compound  space group  method  remark  result  experiment
AgGaO2  I-42d  HSE06  -  computed minimum direct band gap 1.752 eV  AgGaO2 (Pna21): band gap = 2.2 eV (powder)
Ag5Sn  C2  LDA  doubtful: it includes the strain energy of another functional's geometry  E_form 0.00 eV atom⁻¹  -
MnC2N2SeS  Cm  r²SCAN+rVV10  not the ground state; without LO-TO splitting  top zone-centre optical mode 2153 cm-1  -
HfBC  P63/mmc  TASK  -  computed band-gap energy 0.00 eV  -